DFT results

L12 Ni₃Mn by GGA-PBE => V/N 11 Å3/atom; vs experimental value: volume = 11.60 Å³/atom (diffraction)
monoclinic Mn₃VAg₄O₈ [#10] by PBE+U => V/N 13 Å3/atom
C15 ZrFe2 [Fd-3m] by LDA => magnetic moment 0.8 Bohr magnetons per atom; vs experimental value: saturation moment per atom = 1.03 μB (MgCu2 type)
CuIn2Sn2 [C2/c], -1% biaxial strain in the (100) plane by GGA-PBEsol => average DOS within approximately ±0.2 eV of the Fermi level 0.387 states/eV per atom, avg. in-plane stress (+ = tension) -1.158 GPa